DFT results

MoTe2, sheet by PBEsol -> electron affinity (EA) 3.74 eV
NbN in Fm-3m, on the lattice of ZrN by LDA -> incompressibility 202 GPa; vs lab value: unstrained NbN (Fm-3m): bulk modulus 348 GPa
MgCdZnO3 in No. 156, biaxially strained by -1% in the (0001) plane by PET-OMat-S (machine-learned potential) -> strain energy 1.896 meV per atom, mean in-plane stress σ∥ (positive = tensile) -2.814 GPa
Ag2B in No. 136 by PBEsol -> density of states within about 0.2 eV of the Fermi energy 0.366 states/eV per atom
Co2Ni3Si10 in No. 71, +0.8% [010] uniaxial strain by optB88-vdW -> density of states within about 0.4 eV of the Fermi energy 0.170 states/eV per atom
wurtzite GaAs, biaxially strained by -1% in the (10-10) plane by MACE-MPA-0 (machine-learned potential) -> strain energy 1.942 meV per atom, mean in-plane stress σ∥ (positive = tensile) -1.333 GPa
Sc6GaC2Bi in No. 123 by PET-MAD-S 1.6 (machine-learned potential) -> atomic volume 18.3 Å3/atom
BaLa2FeO6 in No. 148 by PET-OMat-S (machine-learned potential) (remark: without LO-TO splitting) -> ω_max(Γ) 494 1/cm
L12 Fe3Au by AM05 -> net magnetization 1.94 Bohr magnetons per atom
TaNb3As2P2 in No. 25 by r2SCAN -> longest center-to-vertex distance in the Ta coordination polyhedron 2.607 Å
cubic CsPbCl3, +1.6% (111) biaxial strain, out-of-plane dimension fixed by GLLB-SC -> calculated Eg^dir 3.526 eV
ScBSb2 in P3m1 by PBEsol -> ρ 5.525 g/cm3, average nearest-neighbor distance 2.401 Å, unit cell dimension a 3.564 Å, c 8.179 Å, mean first-shell distance at the Sb site 2.233 Å
Pb3ZrHf2O9 in No. 123 by r2SCAN -> atomic volume 14.1 Å3/atom
AgInBi2 in No. 187 by r2SCAN (remark: doubtful) -> density of states within about 0.2 eV of the Fermi energy 0.535 states/eV per atom
AgVSi2O6 in No. 15 by r2SCAN -> net magnetization 0.20 Bohr magnetons per atom
HfSeN2S in No. 119 by PBEsol -> atomic volume 15.4 Å3/atom
MnFe2Co9 in No. 123 by PBE -> enthalpy of formation 0.04 eV atom⁻¹
rocksalt SrTe in No. 225, +1% [111] uniaxial strain by GW (G0W0 from PBE) -> calculated Eg^dir 3.661 eV; vs lab value: unstrained SrTe (Fm-3m): smallest direct gap 3.6 eV (optical spectroscopy)
Pb3As2O8 in No. 5 by r2SCAN -> effective mass of electrons 1.22 m_0
K4PbCS in No. 160 by PBE+D3(BJ) -> ρ 2.769 g/cm3, average nearest-neighbor distance 2.808 Å, unit cell dimension a 5.180 Å, c 31.56 Å, mean bond length between the S site and its 7 nearest neighbours 3.186 Å
RbNaSe in No. 216 by r2SCAN -> enthalpy of formation -1.15 eV atom⁻¹
CuSe in P63mc by PET-MAD-S 1.6 (machine-learned potential) -> structural energy difference relative to the P63/mmc form 0.37 meV per atom
Ru4BiP in P4mm by PBEsol -> density of states within about 0.2 eV of the Fermi energy 0.944 states/eV per atom
MoSSe in No. 156, biaxially strained by +0.5% in the (0001) plane by PBE+D3(BJ) -> lattice strain Δd/d0 of the (0001) planes -0.181 %
HgGaO2 in No. 99 by r2SCAN+D4 -> calculated Eg 0.00 eV
LiCuSn in P63/mmc by MS2 (remark: doubtful: it includes the strain energy of another functional's geometry) -> enthalpy of formation -0.25 eV atom⁻¹
Co3Ge2 in No. 187 by PBE -> density of states within about 0.2 eV of the Fermi energy 0.846 states/eV per atom, spin polarization near EF -25.87 %, maximum spin magnetic moment on a single atom 0.826 Bohr magnetons
Pb2TiSnO6 in No. 25, biaxially strained by -1.5% in the (100) plane by revPBE -> harmonic average of the effective mass of holes over crystal directions 0.582 m_0
Mn3Ir in No. 194 by r2SCAN+rVV10 -> atomic volume 11.3 Å3/atom
Mg2Ni3Ga in R-3m by SevenNet-l3i5 (machine-learned potential) -> minimum optical phonon frequency ω_min at the Γ point (imaginary modes negative) 105.8 1/cm
MnCrO4, sheet, on the lattice of FeCrO4 by WC (remark: doubtful) -> net magnetization 0.83 Bohr magnetons per atom
MgSiN2 in No. 156 by PET-OMAD-S (machine-learned potential) -> GH 84.92 GPa, Young's modulus (Voigt–Reuss–Hill average) 215.8 GPa, stiffness matrix element C11 294.2 GPa, stiffness matrix element C12 111.7 GPa, stiffness matrix element C13 69.98 GPa, stiffness matrix element C33 320.5 GPa; vs lab value: MgSiN2 (Pna21): shear modulus 113 GPa (powder), Young's modulus 281 GPa (powder)